Within r2SCAN, potassium thiogallate (space group R3̄m) (remark: without LO-TO splitting) is found to have a highest optical phonon frequency at Γ of 319 1/cm.
ZrBeP (space group P4/nmm) (wavelength: 633, thickness: 10) was studied in PBEsol, where its chroma equals 2, its solar absorptivity of a planar surface equals 39 %, its visible light transmission (VLT) at 10 nm film thickness equals 18 %, its energy width of the hyperbolic regime equals 0.00 eV, its difference in reflectivity between polarization directions at a wavelength of 633 nm equals 5 points and its spectrally averaged (400–700 nm) volume-normalised absorption of a small nanosphere in water equals 13.5 μm² per μm³.
Within r2SCAN+rVV10, Ta2Si (space group I4/mcm) is found to have a total magnetic moment per atom of 0.00 μB per atom.
Within r2SCAN+rVV10, MnVTe2 (space group R-3m) is found to have a m*_DOS,e of 0.26 m0, a lightest principal electron mass of 0.26 m0, a m*_e along the heaviest axis of 0.28 m0, a CB to CB+1 separation ΔE at the CBM k-point of 0.89 eV, a m*_DOS,h of 0.95 m0 and a m_h* along the lightest direction of 0.89 m0.
Within r2SCAN+rVV10, LiTlCl4 (space group I-4) is found to have a mass density of 3.69 g/cm3, an energy relative to competing phases of 51 meV per atom and a crystal binding energy relative to isolated atoms of 2.82 eV per atom.
KYBeSe3 (space group Cmcm) (compare: mixture) was studied in BEEF-vdW against the same mixture, where its E(compound) − E(competing-phase mixture) in BEEF-vdW equals 42 meV per atom.
Ca2Mg2In (space group I4/mmm) was studied in r2SCAN, where its solar absorptivity of a planar surface equals 26 %, its Q_LSP (−ε′/ε″) at 532 nm equals 1.62, its power reflection coefficient at 532 nm equals 76 %, its visible light transmission (VLT) at 10 nm film thickness equals 35 % and its difference in reflectivity between polarization directions at a wavelength of 532 nm equals 2 points.
Experimentally, TeO2 (P41212) has a volume of 14.70 Å³/atom (diffraction). tellurium dioxide (space group P3₂21) was studied in r2SCAN, where its volume equals 15.8 A^3/atom.
Measurements on HgTe (F-43m) find a refractive index of 3.7. cinnabar-type mercuric telluride was studied in r2SCAN, of the electrons alone, at long wavelengths, where its optical index n equals 3.496 and its optical anisotropy Δn equals 0.552.
NaLiCu₂Te₂ (space group P2₁/m) was studied in HSE06, where its volume equals 20.7 A^3/atom.
Y₂PaC₂H₃ (space group R3̄m) was studied in PBEsol, fully quasi-harmonic, where its fully quasi-harmonic average linear thermal expansivity at 300 K using the PBEsol functional equals 9.7 10⁻⁶/K.
YRuSi3 (space group I4mm) was studied in r2SCAN, where its total magnetic moment per atom equals 0.00 μB per atom.
Within r2SCAN, In4Ge5Se4Br2 (space group R-3m) is found to have a volume of 28.8 A^3/atom.
Within r2SCAN, KAg₃O₂ (space group Ibam) is found to have a total magnetic moment per atom of 0.00 μB per atom.
Within r2SCAN, BaMgSnS₄ (space group I4̄) is found to have a m*_DOS,e of 0.78 m0, a lightest principal electron mass of 0.71 m0, a m*_e along the heaviest axis of 0.86 m0, a CB to CB+1 separation ΔE at the CBM k-point of 1.82 eV, a m*_DOS,h of 1.76 m0 and a m_h* along the lightest direction of 1.58 m0.
Within r2SCAN+rVV10, K₃NaHfTe₄ (space group Pnma) is found to have a computed Kane energy at the minimum direct band gap of 0.00 eV.
Within r2SCAN, Pb₃Sb₂Se₅Br₂ (space group P3̄m1) is found to have a m_e* of 0.23 m0.
Sn4Se3Cl2 (space group P-3m1) was studied in r2SCAN+rVV10, where its m*_DOS,e equals 0.31 m0, its lightest principal electron mass equals 0.21 m0, its m*_e along the heaviest axis equals 1.11 m0, its CB to CB+1 separation ΔE at the CBM k-point equals 1.19 eV, its m*_DOS,h equals 0.46 m0 and its m_h* along the lightest direction equals 0.34 m0.
Within r2SCAN, for the best-conducting or the mean polarisation, Sr2Pt2In (space group C2/c) is found to have a lowest plasmon energy ħω_p (highest-conductivity or averaged polarization) of 10.44 eV.
LuSbO₃ (space group R3̄) was studied in r2SCAN+rVV10, where its total magnetic moment per atom equals 0.00 μB per atom.
Measurements on TlCl (Pm-3m) find a smallest direct gap of 3.42 eV. Within HSE06, rock-salt TlCl (space group Fm-3m) is found to have a computed minimum direct band gap of 3.02 eV.
Zr₂CuSb₃ (space group P4̄m2) was studied in r2SCAN+rVV10, where its energy width of the hyperbolic regime equals 0.05 eV, its chroma equals 2, its CIE L* equals 71, its a* (+ red, − green) equals 2, its b* equals 0.00 and its smallest principal plasma frequency ħω_p equals 1.84 eV.
Within r2SCAN+rVV10, NaSc₃Bi₂Te₂ (space group R3̄m) is found to have a volume of 27.7 A^3/atom.
ScHO (space group I4₁md) was studied in r2SCAN, of the electrons alone, at long wavelengths, where its optical index n equals 1.975 and its optical anisotropy Δn equals 0.004.